DFT results

HSE06@PBE predicts that MgZn5S6 [P3m1, no. 156] has a computed E_gap of 3.5 eV.
PBE+U gives Sr2Mg2MnF10 [C2/m, no. 12] an atomic volume of 13 Å^3/atom.
PBE gives Si2GeSn [R3m] a heat of formation of 0.1 eV per atom.
PBEsol gives rock-salt NbC [Fm-3m, no. 225] a density of electronic states g(E) within roughly 0.2 eV on either side of the Fermi level of 0.360 states/eV per atom and a mean Fermi speed of 8.181 10⁵ m/s.
PET-OMAD-S (machine-learned potential) predicts that CsPbClI2 [Pmmm, no. 47] has a lowest zone-center optical phonon frequency (negative if imaginary) of -39.79 cm^-1.
PBE gives TiAlN2 [Pmmn] a density of electronic states g(E) within roughly 0.2 eV on either side of the Fermi level of 0.265 states/eV per atom.
PBE gives Sc2Mo4Al3C3 [Cmcm, no. 63] (+0.8% biaxial strain in the (001) plane) a maximum first-shell bond length around aluminum of 2.814 angstrom and a strain perpendicular to the (001) plane of -0.581 %.
PBE gives YInGaN3 [C2/m, no. 12] (at 6 GPa) a hole effective mass (harmonic mean over directions) of 0.637 m_e.
PBE+D3(BJ) predicts that MoReS3Te [P3m1, no. 156] has a density of electronic states g(E) within roughly 0.2 eV on either side of the Fermi level of 0.484 states/eV per atom, an electron spin polarization in an energy window around E_F of 5.72 % and a largest local magnetic moment (spin contribution) of 0.225 μB.
r²SCAN+rVV10 gives ordered W0.5Mo0.5Se0.75Te1.25 [Pm, no. 6] (+1.5% uniaxial strain along [010]) an atomic volume of 24 Å^3/atom.
LDA predicts that Se [P3121] has an isotropic shear modulus μ (Hill approximation) of 31.76 GPa, a VRH Young's modulus of 79.73 GPa, a C11 of 77.10 GPa, a C12 of 21.96 GPa and a C13 of 50.76 GPa. When it is measured, the shear modulus is 9 GPa, the Young's modulus is 24 GPa, the C11 is 18.7 GPa (hexagonal, single crystal, 300 K), the C12 is 7.3 GPa (trigonal, single crystal, 298 K) and the C13 is 26.2 GPa (hexagonal, single crystal, 300 K).
MS2 predicts that NaLaTi2O6 [I-42m, no. 121] (+1.2% biaxial strain in the (001) plane) has an energy relative to the unstrained structure of 3.350 meV atom⁻¹ and an average in-plane stress (σ_xx + σ_yy)/2 (tensile > 0) of 3.991 GPa.
PET-OMAD-S (machine-learned potential) gives SnTaGe2 [P3m1, no. 156] a C44 of 3.76 GPa, a Poisson's ratio (Voigt–Reuss–Hill average) of 0.445, a longitudinal wave speed c_L in a polycrystal of 2.998 km s⁻¹, a shear sound speed (polycrystalline) of 0.948 km s⁻¹ and a Debye temperature from elastic constants of 107.9 K.
PBEsol gives Sc4IrPtGa2 [R-3m] (-1.6% biaxial strain in the (0001) plane) a density of electronic states g(E) within roughly 0.2 eV on either side of the Fermi level of 0.498 states/eV per atom, an energy relative to the unstrained structure of 6.900 meV atom⁻¹ and an average in-plane stress (σ_xx + σ_yy)/2 (tensile > 0) of -3.809 GPa.
PBE predicts that Ni3Sn4 [C2/m, no. 12] has a computed E_gap of 0.0 eV. As measured, Ni3Sn4 (C2/m) has a band gap of 0 eV (metallic, no gap).
MACE-MPA-0 (machine-learned potential) gives PtPdSi2 [Cc] (+2% biaxial strain in the (010) plane) an energy relative to the unstrained structure of 7.797 meV atom⁻¹ and an average in-plane stress (σ_xx + σ_yy)/2 (tensile > 0) of 4.064 GPa.
r2SCAN predicts that NaAuC2N2 [R-3, no. 148] (+1% biaxial strain in the (0001) plane, other dimensions held) (remark: doubtful) has a hole effective mass (harmonic mean over directions) of 0.459 m_e.
PBE predicts that Y2SeTe2 [P-6m2, no. 187] has a ρ of 4.711 g/cm3, an average nearest-neighbor distance ⟨d_NN⟩ of 2.954 angstrom, a unit-cell edge length a of 4.612 angstrom, a c-axis lattice parameter of 9.796 angstrom and an average of the 3 shortest interatomic distances from the Se site of 2.663 angstrom.
PET-OMAD-S (machine-learned potential) gives ordered Y3In0.5Ga0.5N4 [C2/m, no. 12] an atomic volume of 13 Å^3/atom.
vdW-DF-C09 gives In2Al2NSb3 [Pmm2] a density of electronic states g(E) within roughly 0.2 eV on either side of the Fermi level of 0.213 states/eV per atom.
PBEsol predicts that anhydrite (CaSO4) [Cmcm] has a unit-cell edge length a of 6.994 angstrom, a cell parameter along the b axis of 6.183 angstrom, a c-axis lattice parameter of 7.003 angstrom, a ρ of 2.986 g/cm3 and an average nearest-neighbor distance ⟨d_NN⟩ of 1.627 angstrom. As measured, it has a = 6.996, b = 6.238, c = 6.991 Å (diffraction, on the paper's own axes) and a density of 2.96 g/cm³ (orthorhombic, 298 K).
PBE+D3(BJ) predicts that Zn3S2Se [P3m1, no. 156] (-1.5% biaxial strain in the (0001) plane) has a computed E_g^dir of 1.670 eV.
PBE predicts that MgCd2Se3 [P63mc, no. 186] has a heat of formation of -0.8 eV per atom.
PBE gives NaCl [F-43m] a mean high-frequency relative permittivity of 2.078, a static refractive index n(0) averaged over directions of 1.442 and a birefringence (n_e − n_o) of 0.000. Experimentally, NaCl (Fm-3m) has an electronic permittivity of 2.25 (table mostly at 300 K). Experimentally, NaCl (rock salt, Fm-3m) has a refractive index of 1.54 (at 2000 nm).